Simulation summary

Compound & Space group & System & experimental value & Theory & Remark & Bulk modulus B_0 [GPa] \\
\hline
orthorhombic Ba₂SrZr₃O₉ & Amm2 & - & - & rigid-ion Morse (force field) & doubtful & 181 \\
rhombohedral Ag₂TaNbO₆ & R3 & - & - & MACE-MPA-0 (machine-learned potential) & - & 123 \\
cinnabar-type CdTe & - & - & CdTe (F-43m): bulk modulus 42.4 GPa & GGA-PBE & - & 38 \\
TlGaSSe & P3m1 & - & - & MACE-MPA-0+D3(BJ) (machine-learned potential) & - & 29 \\
orthorhombic TaTi₂VSi₄ & Pmmm & - & - & PET-OMat-S (machine-learned potential) & - & 151 \\
body-centered cubic Sr & - & - & Sr (Fm-3m): bulk modulus 12 GPa & PET-OMAD-S (machine-learned potential) & - & 12 \\
cubic LiMgPtSn & F-43m & - & - & LDA & - & 104 \\
LiBa2ReO6 & Fm-3m & on the lattice of LiSr2ReO6 & - & GGA-PBEsol & - & 149 \\
tetragonal Sr₂AgGaO₄ & P4/mmm & - & - & MACE-MPA-0 (machine-learned potential) & - & 88 \\
Ta3W2C5 & R-3m & - & - & PET-OMat-S (machine-learned potential) & - & 331 \\
tetragonal AgLi₂N & P4/mmm & - & - & GGA-PBEsol & - & 53 \\
antiperovskite Ca₃PbO & Pm-3m & - & - & GGA-PBEsol & - & 57 \\
orthorhombic FeCoPtNi & Pmmm & - & - & MACE-MPA-0 (machine-learned potential) & - & 206 \\
tetragonal HfV₄N₅ & I4/m & - & - & PET-OMat-S (machine-learned potential) & - & 253 \\
fcc Al & - & - & bulk modulus 75 GPa (adiabatic) & GGA-PBEsol & - & 83 \\
monoclinic SnSi₃C₂Ge₂ & Cm & - & - & SevenNet-l3i5 (machine-learned potential) & doubtful: it relaxed to a cell whose proportions differ from the given one's by over 8% & 101 \\
cubic ScTe & Fm-3m & - & - & PET-OMat-S (machine-learned potential) & - & 64 \\
cubic BaMoO₃ & Pm-3m & constrained to the BaPbO₃ lattice & - & GGA-PBE & - & 51 \\
hexagonal TaN & P6₃/mmc & - & TaN (phase not stated): bulk modulus 288 GPa & optB88-vdW & - & 329 \\
monoclinic HfPtS₂Se₂ & P2/m & - & - & PBE+D3(BJ) & - & 38 \\
orthorhombic NbMoCo & Ima2 & - & - & PET-OMat-S (machine-learned potential) & - & 215 \\
orthorhombic Na₂TeO₄ & Fddd & - & - & GGA-PBE & - & 32 \\
Li2HgSiTe4 & I-42m & - & - & GGA-PBEsol & - & 30 \\
tetragonal RbH₈GaN₄ & P4/n & - & - & SevenNet-l3i5+D3(BJ) (machine-learned potential) & - & 14 \\
InGa3Al2N6 & Cm & - & - & PET-OMat-S (machine-learned potential) & - & 164 \\
cubic MgO & Fm-3m & - & bulk modulus 163 GPa (periclase, adiabatic) & GGA-PBEsol & - & 161 \\
trigonal YInGa₂O₆ & P-3m1 & - & - & SevenNet-0+D3(BJ) (machine-learned potential) & - & 165 \\
rhombohedral Ge₄Te₃Se & R3m & - & - & PET-OMat-S (machine-learned potential) & - & 29 \\
cubic ScLaO₃ & - & constrained to the ScInO₃ lattice & - & GGA-PBEsol & - & 182 \\
tetragonal Al₂AsSb & P4/mmm & constrained to the Al₂PSb lattice & - & PET-MAD-S 1.6 (machine-learned potential) & - & 89 \\
orthorhombic Al₅P₄As & Imm2 & - & - & GGA-PBE & - & 79 \\
CsCl-type AuZn & - & - & bulk modulus 138.4 GPa (single crystal, from measured elastic constants) & r²SCAN & - & 136 \\